Comparing methods with experiment: volume

C7H6ClFN2S (P-1): calculated: r²SCAN+rVV10 11.31 Å³/atom | measured: 11.74 Å³/atom (100 K, diffraction)
K6MnTe4 (P63mc): calculated: r²SCAN+rVV10 38.77 Å³/atom; r²SCAN 39.86 Å³/atom | measured: 39.30 Å³/atom (diffraction)
C16H16 (P21/c): calculated: r²SCAN+rVV10 8.2 Å³/atom | measured: 8.82 Å³/atom (296 K, diffraction)
AgAuCd2 (Fm-3m): calculated: r²SCAN+SOC 18.62 Å³/atom; r²SCAN 18.72 Å³/atom; LDA 17.48 Å³/atom | measured: 18.35 Å³/atom (diffraction)